Q: What does r²SCAN give for Rh2SnZr2 (P4/mbm)?
A: The cell volume per atom is 19 Å3/atom.

Q: What does GGA-PBE give for tetragonal scheelite thallium perrhenate?
A: The cell volume per atom is 20 Å3/atom.
Experiment gives TlReO4 (P21/c) a volume of 18.22 Å³/atom (diffraction).

Q: What does r²SCAN give for CuInPdZr (F-43m)?
A: The cell volume per atom is 17 Å3/atom.

Q: What does r2SCAN+rVV10 give for RbAlSe2 (I-4m2)?
A: The cell volume per atom is 27 Å3/atom.

Task: estimate the GGA-PBE result for MnNa2S4Sn (P2/m).
Answer: cell volume per atom 21 Å3/atom

Q: What does HSEsol give for vacancy-ordered double perovskite cesium hafnium chloride?
A: The cell volume per atom is 31 Å3/atom.

Q: What does r2SCAN+U give for FeV3O9 (P63/m)?
A: The cell volume per atom is 18 Å3/atom.

Q: What does r²SCAN give for matlockite-type SrBrF (P4/nmm)?
A: The cell volume per atom is 22 Å3/atom.

Task: estimate the r²SCAN result for Mn2Sb2Sr3Te2 (R-3m).
Answer: cell volume per atom 32 Å3/atom

Q: What does r2SCAN+rVV10 give for PbHSBr (C2/m)?
A: The cell volume per atom is 23 Å3/atom.

Q: What does r²SCAN give for Co3Sc2Si (P6_3/mmc)?
A: The cell volume per atom is 14 Å3/atom.
In experiments on it, the volume is 13.96 Å³/atom (diffraction).

Q: What does r2SCAN+rVV10 give for zircon scandium vanadate?
A: The cell volume per atom is 12 Å3/atom.
In the lab, ScVO4 (I41/amd) shows a volume of 11.79 Å³/atom (296 K, diffraction).

Task: estimate the r²SCAN result for La2Pt2Zn (Immm).
Answer: cell volume per atom 23 Å3/atom

Task: estimate the r²SCAN result for nickel selenate (NiSeO4) (Cmcm).
Answer: cell volume per atom 12 Å3/atom
Experimentally, it has a volume of 11.58 Å³/atom (diffraction).

Q: What does r2SCAN+rVV10 give for FeNi3O4 (I4/mmm)?
A: The cell volume per atom is 9 Å3/atom.

Task: estimate the r²SCAN result for GdPtGe (P-6m2).
Answer: cell volume per atom 20 Å3/atom